First-principles data

At the PBEsol level, InGa4AlN6 (P3m1) (remark: without LO-TO splitting) shows a maximum zone-center phonon frequency (no LO-TO splitting) of 760 cm⁻¹.
According to M06-HF, wurtzite BP (P63mc) has a calculated Eg^dir of 7.614 eV. In the lab, BP (F-43m) shows a smallest direct gap of 4.25 eV (film, photo- and electroreflectance).
According to LDA, HfTi3Ru2Pt2Sb4 (C2) (remark: doubtful: it includes the strain energy of another functional's geometry) has a formation energy per atom of -0.76 eV/atom.
At the r2SCAN level, monoclinic ordered Zn₂Ta₀.₅Nb₀.₅N₃ (Cm) shows a volumetric mass density of 6.820 g/cm3, an average nearest-neighbor distance of 1.957 Å, an a of 5.738 Å, a lattice parameter b of 9.790 Å, a lattice constant c of 5.369 Å and an interaxial angle β in the conventional cell of 90.03 degrees.
At the r2SCAN level, monoclinic ordered MgBiS₂Br₀.₅Cl₀.₅ (Cm) shows a volumetric mass density of 5.004 g/cm3, an average nearest-neighbor distance of 2.578 Å, an a of 12.65 Å, a lattice parameter b of 3.897 Å, a lattice constant c of 9.565 Å and an interaxial angle β in the conventional cell of 90.84 degrees.
At the HSE06 level, orthorhombic K₂CuBi (Cmcm) shows a lowest q = 0 optical phonon frequency ν_opt (minus sign if imaginary) of 33.26 cm⁻¹.
At the SevenNet-0 (machine-learned potential) level, Sb6O8S (R-3) shows an average volume per atom of 18.6 Å3/atom.
At the LDA level, monoclinic Ag₂ScPd₂ (C2/m) shows a formation energy per atom of -0.48 eV/atom.